Simulation summary

According to DD-RSH-CAM, tetragonal Sr2Sc2O5 in P4/mmm, tetragonal (-3% [100] uniaxial strain) has a theoretical lowest direct bandgap of 4.917 eV. According to HSE06+D3, rhombohedral C4Cl3CoO4Si in R3, rhombohedral has a theoretical lowest direct bandgap of 5.432 eV. According to r²SCAN0, Li2Ta2SeTe3 in P3m1 (at 1 GPa) has a theoretical lowest direct bandgap of 1.938 eV. According to mBEEF, tetragonal Cd2SiTe4 in I-42m, tetragonal has a theoretical lowest direct bandgap of 1.989 eV. According to r²SCAN+D3(BJ), 1T-PtS2 in P-3m1 (+3% biaxial strain in the (10-10) plane) has a theoretical lowest direct bandgap of 0.962 eV. At the PBEsol level, monoclinic tin dioxide (SnO2) in P2_1/c, monoclinic shows a theoretical lowest direct bandgap of 0.614 eV. In the lab, SnO2 (P42/mnm) shows a band gap of 3.5 eV (n-type electrode). According to PBEsol, tetragonal AgCuMgSiS4 in I-4, tetragonal has a theoretical lowest direct bandgap of 1.463 eV. At the vdW-DF-cx level, orthorhombic silver aluminum selenide (AgAlSe2) in Pna2_1, orthorhombic (at the lattice parameters of AgAlS2) (remark: doubtful: a control may not isolate what it is meant to, or may not be quite as described) shows a theoretical lowest direct bandgap of 1.883 eV. In the lab, unstrained AgAlSe2 (I-42d) shows a band gap of 2.55 eV. At the HSE06+D3 level, monoclinic gold(III) chloride (AuCl3) in P2_1/c, monoclinic ((001)-plane biaxial strain: -1%) shows a theoretical lowest direct bandgap of 2.695 eV. At the BEEF-vdW level, triclinic Ge4Zn2O4Br3Cl in P1, triclinic (external pressure of 2 GPa) shows a theoretical lowest direct bandgap of 2.545 eV. At the HSE06+D3 level, monoclinic GeCl3F3Si in C2/m, monoclinic (external pressure of 4 GPa) shows a theoretical lowest direct bandgap of 6.341 eV and a directionally averaged hole effective mass (harmonic mean) of 1.465 mₑ. According to HSE06+D3, monoclinic TaNbI6Br2 in C2, monoclinic (+0.75% [010] uniaxial strain) has a theoretical lowest direct bandgap of 1.060 eV, a ΔE vs. the undeformed cell of 0.355 meV/atom and an axial stress under uniaxial loading (tensile positive) of 0.481 GPa. According to GW (G₀W₀@r²SCAN), COS in R3m (at 1 GPa) has a theoretical lowest direct bandgap of 8.640 eV. At the LDA level, W3Se2Te4 in P-6m2 shows a theoretical lowest direct bandgap of 0.454 eV. At the WC level, hexagonal ScInS2 in P6_3/mmc, hexagonal ((10-10)-plane biaxial strain: +1%) shows a theoretical lowest direct bandgap of 1.431 eV. According to HSE06, tetragonal Mg2Hg2ZnTe5 in I-4m2, tetragonal ((001)-plane biaxial strain: -1%) has a theoretical lowest direct bandgap of 1.292 eV. According to HSE06, tetragonal cadmium metatantalate (CdTa2O6) in P4_2/mnm, tetragonal (at the lattice parameters of ZnTa2O6) has a theoretical lowest direct bandgap of 4.537 eV. According to HSE06, trigonal Ga6NP5 in P3m1, trigonal has a theoretical lowest direct bandgap of 0.451 eV. According to LDA, triclinic Cs4In4As3P in P1, triclinic has a theoretical lowest direct bandgap of 0.764 eV. At the rVV10 level, triclinic C3H6N8 in P-1, triclinic (external pressure of 1 GPa) shows a theoretical lowest direct bandgap of 3.811 eV. According to HSE06+D3, monoclinic Bi4Te4SeS in P2/m, monoclinic has a theoretical lowest direct bandgap of 0.718 eV. According to r2SCAN, monoclinic KPbCoH6 in Cm, monoclinic has a theoretical lowest direct bandgap of 1.952 eV. According to PBEsol0, triclinic C8H7ClO2Ru in P-1, triclinic (external pressure of 4 GPa) has a theoretical lowest direct bandgap of 4.634 eV. At the SOGGA11-X level, Fr2NaLiSe2 in P-4m2 (on the lattice of Fr2NaLiTe2) shows a theoretical lowest direct bandgap of 3.678 eV.